- cesium lanthanum titanium oxide (CsLaTi₂O₆) (C2/m, #12): DFT-LDA computed energy gap 3.27 eV
- Mn-Fe-Pt compound MnFe₂Pt₃ (P2/m, #10), constrained to the MnFe₂Ni₃ lattice: TASK computed energy gap 0.00 eV
- GeO2 (Pa-3): HISS+SOC computed energy gap 4.70 eV; vs lab value: GeO2 (rutile, P42/mnm): band gap 4.6 eV (single crystal, spectroscopic ellipsometry)
- lanthanum tantalum niobium selenide (La₂TaNbSe₈) (C2, #5): HSE computed energy gap 0.63 eV
- Ti-Mo-Sn compound Ti₂MoSn (Cmcm, #63): HSE computed energy gap 0.00 eV
- gold gallium boride (Au₃Ga₂B) (Pmm2, #25), constrained to the Ir₃Ga₂B lattice: DFT-LDA computed energy gap 0.00 eV
- α-MnSe: r²SCAN+SOC (remark: not the ground state) computed energy gap 0.00 eV; vs lab value: band gap 2.5 eV (NaCl type)
- Mg-Ni-Ag compound Mg₂NiAg₃ (R-3m, #166), constrained to the Mg₂NiCu₃ lattice: GGA-PBEsol computed energy gap 0.00 eV
- tantalum oxide (Ta₂O₅) (Pmmn, #59), ε = +3% along [010], all other strain components zero: HSE computed energy gap 3.66 eV; vs lab value: unstrained Ta2O5 (phase not stated): band gap 4.1 eV (approximate value)
- Hf-Cu-Ni compound HfCuNi (I4mm, #107): HSE computed energy gap 0.00 eV
- 33R-SiC (R3m), +0.5% biaxial strain in the (11-20) plane: DD-r²SCANH computed energy gap 3.11 eV; vs lab value: unstrained SiC (33R, R3m): band gap 3.0 eV (4.2 K)
- Ru-Rh-Pt compound RuRh₂Pt (I-4m2, #119), under uniaxial strain of +0.5% in the [001] direction: mBEEF computed energy gap 0.00 eV
- cadmium magnesium sulfide (CdMg₆S₇) (R3m, #160): DD-RSH-CAM computed energy gap 4.34 eV
- zinc-blende MgTe: mTASK computed energy gap 4.86 eV; vs lab value: band gap 3.6 eV
- Ti-Al compound Ti₅Al₂ (C2/m, #12), at 6 GPa: HSE computed energy gap 0.00 eV
- gallium aluminum nitride (GaAl₃N₄) (P3m1, #156), at 15 GPa: HSE computed energy gap 5.26 eV; vs lab value: Al0.75Ga0.25N (alloy, wurtzite, P63mc): band gap 5.25 eV (film, 300 K, deep-UV photoluminescence)
- Hf-Ti-Os-Al compound HfTi₂Os₃Al₆ (Imm2, #44): r²SCAN computed energy gap 0.34 eV
- TiHfSb (I4/mmm): GGA-PBEsol computed energy gap 0.00 eV
- indium phosphide (InP) (P4₂/mnm, #136): DD-r²SCANH+SOC computed energy gap 1.67 eV; vs lab value: InP (cubic (-43m), F-43m): band gap 1.35 eV
- titanium tantalum niobium carbide (Ti₃Ta₂NbC₆) (P-3m1, #164): HSE12+SOC computed energy gap 0.00 eV
- strontium calcium gold antimonide (SrCaAuSb) (F-43m, #216): evGW0@r²SCAN computed energy gap 0.81 eV
- ZnCuAl (Ama2): HSE computed energy gap 0.00 eV
- Ti-In-Bi compound Ti₆InBi (Pm-3, #200): r²SCAN computed energy gap 0.00 eV
- Ga₄NP₂As (P-4m2, #115): evGW@r²SCAN computed energy gap 1.15 eV
- ZrHf2SSe5 (P3m1): HSE computed energy gap 1.08 eV
- copper chloride (CuCl₃) (C2/m, #12): PBEsol+DMFT (remark: not the ground state) computed energy gap 0.00 eV
- Ti-Cu-Ag compound Ti₄CuAg (Cmmm, #65): HSE computed energy gap 0.00 eV
- lead titanium fluoride (PbTiF₆) (Fm-3m, #225): HSE computed energy gap 5.60 eV
- CuPt-type InGaP₂, ε_biax = +2% in the (10-10) plane: HSE computed energy gap 1.24 eV; vs lab value: unstrained Ga0.5In0.5P (CuPt-ordered, R3m): band gap 1.85 eV (298 K, ordered alloy, smallest gap observed)
- Sr3SeTe2 (C2/m): HSE computed energy gap 2.51 eV
- potassium scandium bismuth telluride (K₂ScBiTe₄) (P2/m, #10): HSE computed energy gap 2.13 eV
- Zr-Ru-Al compound ZrRuAl₂ (F-43m, #216): HSEsol computed energy gap 0.64 eV